{"formula": "Ga", "sg": "Cmce", "case": "(010) surface, 15.3 Å film", "xc": "GGA-PBEsol", "electron work function [eV]": 4.64, "measured": "Ga (orthorhombic, Cmce): work function 4.2 eV"}
{"formula": "SrCaF4", "sg": "P4/mmm", "xc": "SevenNet-0 (machine-learned potential)", "cell volume per atom [A^3/atom]": 15.4}
{"formula": "In2GaSbAs2", "sg": "P3m1", "xc": "GGA-PBE", "cell volume per atom [A^3/atom]": 29.6}
{"formula": "CoAgAl2", "sg": "P4/mmm", "case": "(110) surface, 4.0 Å film", "xc": "GGA-PBEsol", "magnetization M [μ_B/atom]": 0.13}
{"formula": "α-germanium monosulfide", "case": "sheet, 3 layers", "xc": "LDA", "calculated smallest direct gap [eV]": 1.269, "measured": "bulk GeS (Pnma): smallest direct gap 1.59 eV (single crystal, 295 K, photoreflectance)"}
{"formula": "ordered Mg0.2Zn0.8O", "sg": "Imm2", "xc": "MACE-MPA-0 (machine-learned potential)", "Voigt–Reuss–Hill shear modulus [GPa]": 42.64, "modulus of elasticity (Hill average) [GPa]": 115.0, "Poisson's ratio ν_H in the Hill approximation": 0.349}
{"formula": "Sr2FeH6", "sg": "Fm-3m", "case": "(111) surface, 17.2 Å film", "xc": "GGA-PBEsol", "remark": "doubtful", "IP [eV]": 2.40}
{"formula": "ordered Mg0.8Zn0.2O", "sg": "Immm", "case": "(001) surface, 7.4 Å film", "xc": "LDA", "IP [eV]": 4.83}
{"formula": "Ni3Al4", "sg": "C2/m", "case": "(001) surface, 18.6 Å film", "xc": "LDA", "electron work function [eV]": 4.99}
{"formula": "titanium orthosilicate", "sg": "I41md", "case": "vanadium dopant on a Ti site, 25% V", "xc": "HSE06", "calculated maximum bandgap in the neighbourhood of the Fermi energy [eV]": 2.950, "calculated HOMO-LUMO energy gap ΔE_HL [eV]": 2.950, "M_tot per cell [μ_B]": 1, "largest local spin magnetic moment μ_spin [μ_B]": 1.015}
{"formula": "Si3C", "sg": "P3m1", "case": "neutral H interstitial, 36-atom cell, Si-rich", "xc": "GGA-PBEsol", "defect formation energy [eV]": 0.26}
{"formula": "HfSnS2Se2", "sg": "Pm", "case": "La dopant on a Hf site, 1 in 4", "xc": "GGA-PBE", "remark": "doubtful: it includes the strain energy of another functional's geometry", "substitution energy [eV]": 0.38}
{"formula": "BaSrPrSbO6", "sg": "F-43m", "xc": "GGA-PBEsol", "magnetization M [μ_B/atom]": 0.20}
{"formula": "In5P3Bi2", "sg": "I-4m2", "case": "(100) surface, 6.6 Å film", "xc": "GGA-PBEsol", "electron work function [eV]": 4.47}
{"formula": "chromatite (calcium chromate)", "case": "neutral Cr-on-Ca antisite, 36-atom cell, from the pure elements", "xc": "r²SCAN+rVV10", "remark": "doubtful: it includes the strain energy of another functional's geometry", "defect formation energy [eV]": 4.67}
{"formula": "ordered Sn0.25Si0.75", "sg": "P-3m1", "xc": "GGA-PBE", "calculated bandgap [eV]": 0.00}
{"formula": "CoPd", "sg": "R-3m", "xc": "GGA-PBEsol", "cell parameter a [Å]": 2.637, "length of lattice vector c [Å]": 12.68, "volumetric mass density [g/cm^3]": 10.78, "average nearest-neighbor distance ⟨d_NN⟩ [Å]": 2.605, "minimum distance between any two atoms [Å]": 2.605}
{"formula": "trigonal tellurium", "sg": "P3121", "case": "(0001) surface, 5.9 Å film", "xc": "GGA-PBEsol", "CBM depth below vacuum [eV]": 4.88, "measured": "Te (P3121): electron affinity 4.44 eV (298 K)"}
{"formula": "niningerite (magnesium sulfide)", "case": "(001) surface, 10.4 Å film", "xc": "LDA", "CBM depth below vacuum [eV]": 3.21}
{"formula": "NbWS2Se2", "sg": "Pmm2", "xc": "GFN1-xTB (tight binding)", "mean density of states in a window of roughly ±0.4 eV centred on E_F [states/eV per atom]": 0.535}
{"formula": "Re3S4Cl", "sg": "P-1", "xc": "LDA", "harmonic average of the effective mass of holes over crystal directions [m₀]": 0.716}
{"formula": "wurtzite aluminum antimonide", "sg": "P63mc", "case": "(11-20) surface, 13.0 Å film", "xc": "r²SCAN", "IP [eV]": 5.15, "measured": "AlSb (F-43m): ionisation energy 5.2 eV"}
{"formula": "Li2ClF", "sg": "P4/mmm", "case": "(110) surface, 21.2 Å film", "xc": "HSE06+D3(BJ)", "calculated smallest direct gap [eV]": 7.648}
{"formula": "Ti8Mn4BeOs3", "sg": "Pm-3m", "xc": "PET-OMat-S (machine-learned potential)", "B_0 [GPa]": 180}
{"formula": "ordered WS1.5Te0.5", "sg": "P3m1", "case": "neutral W vacancy (next to 3 S and 3 Te), 24-atom cell, from the pure elements", "xc": "PBE+D3(BJ)", "defect formation energy [eV]": 3.32}
{"formula": "SnS2", "sg": "Fd-3m", "case": "(001) surface, 5.2 Å film", "xc": "GGA-PBE", "calculated smallest direct gap [eV]": 1.419, "measured": "bulk SnS2 (CdI2 type (C6), P-3m1): smallest direct gap 2.88 eV (direct transition, optical absorption)"}
{"formula": "TiMoN", "sg": "I41md", "case": "(110) surface, 5.9 Å film", "xc": "r²SCAN", "electron work function [eV]": 3.50}
{"formula": "HfTaCN", "sg": "R3m", "xc": "GGA-PBEsol", "mean density of states in a window of roughly ±0.2 eV centred on E_F [states/eV per atom]": 0.289, "mean magnitude of the group velocity on the Fermi surface [10⁵ m/s]": 7.847}
{"formula": "LiAuS", "sg": "Fddd", "case": "Zn dopant on a Li site, 1 in 8", "xc": "r²SCAN", "calculated maximum bandgap in the neighbourhood of the Fermi energy [eV]": 1.675, "calculated HOMO-LUMO energy gap ΔE_HL [eV]": 0.000}
{"formula": "ordered InP0.5Sb0.5", "sg": "P3m1", "case": "(11-20) surface, 4.4 Å film", "xc": "GGA-PBEsol", "IP [eV]": 5.25}
{"formula": "Hf3Ge3N4O6", "sg": "Amm2", "xc": "LDA", "remark": "doubtful: it includes the strain energy of another functional's geometry", "enthalpy of formation [eV atom⁻¹]": -2.04}
{"formula": "AlInO3", "sg": "R3c", "xc": "MACE-MPA-0+D3(BJ) (machine-learned potential)", "B_0 [GPa]": 173}